Simulation summary

| compound | symmetry | system | theory | V/N [Å3/atom] | observed |
|---|---|---|---|---|---|
| AlPt2Co | P3m1, no. 156 | under 10 GPa pressure | DFT (PBEsol) | 13.1 | - |
| HgCd4Se2Te3 | Imm2, no. 44 | under biaxial strain of -0.5% in the (100) plane | DFT (PBEsol) | 31.6 | - |
| Mn6RuPd | P-6m2 | -0.75% biaxial strain in the (0001) plane | DFT (PBEsol) | 11.2 | - |
| rock-salt NbC | Fm-3m | -0.8% biaxial strain in the (001) plane | DFT-LDA | 10.7 | unstrained NbC (Fm-3m): volume 11.16 Å³/atom (diffraction) |
| Zn5STe4 | R3m | -1.2% biaxial strain in the (0001) plane | Stillinger-Weber (force field) | 26.2 | - |
| AuAgClI | Pmm2, no. 25 | - | PBE+D3(BJ) | 25.6 | - |
| IrW | P4/nmm, no. 129 | - | DFT (PBEsol) | 14.9 | IrW (Pmma): volume 14.78 Å³/atom (diffraction) |
| Ni3Pt3Pd2 | Pmmm, no. 47 | - | DFT (PBEsol) | 13.3 | - |